DFT results

revTPSS gives Zn2SeTe [P3m1] an E_form of -0.47 eV atom⁻¹.

PBE predicts that GeSi2N4 [Pm] (-2.4% biaxial strain in the (100) plane, other dimensions held) has a mean NN distance of 1.739 Å, a minimum first-shell coordination distance d_min of Ge of 1.806 Å and a maximum distance from Ge to its first-shell neighbors of 1.850 Å.

Tersoff (force field) gives gallium monoarsenide (GaAs) (-2.4% biaxial strain in the (001) plane, other dimensions held) an E_strain of 14.86 meV per atom and a mean biaxial stress (tension positive) of -4.638 GPa.

r2SCAN predicts that NbTi2O6 [P-3m1] has a density of states within about 0.2 eV of the Fermi energy of 0.566 states/eV per atom, a spin polarization ratio near the Fermi energy of 99.61 % and a maximum atom-resolved spin moment of 0.277 μ_B.

PBE+D3(BJ) predicts that ZnSe [P4/nmm] (-3% biaxial strain in the (001) plane) has a V/N of 21.2 Å³/atom. In the lab, unstrained ZnSe (F-43m) shows a volume of 22.55 Å³/atom (diffraction).

HSE06@PBE predicts that bismuth oxyselenide (Bi2O2Se) [I4/mmm] has a calculated bandgap energy of 1.06 eV.

CHGNet 0.3.0 (machine-learned potential) gives Nb2O5 [Pmmn] (+2% uniaxial strain along [001]) (remark: without LO-TO splitting) a top zone-centre optical mode of 866 1/cm. In experiments on unstrained Nb2O5 (H, P2/m), the highest zone-centre phonon is 995 cm⁻¹ (298 K).

PBE predicts that SrNi2Ge2 [I4/mmm] (on the lattice of CaNi2Ge2) has a density of states within about 0.2 eV of the Fermi energy of 0.637 states/eV per atom.

HSEsol gives SiSn [P63mc] a calculated minimum direct band gap of 0.711 eV.

HSE06@PBE predicts that CdSnO2 [P4mm] has a calculated minimum direct band gap of 1.435 eV.

PBE gives ScB3N4 [Imm2] a density of states within about 0.2 eV of the Fermi energy of 0.186 states/eV per atom.

PBE gives α-cristobalite-like carbon dioxide (+1.5% uniaxial strain along [001], other dimensions held) an electron effective mass m* of 1.01 m₀.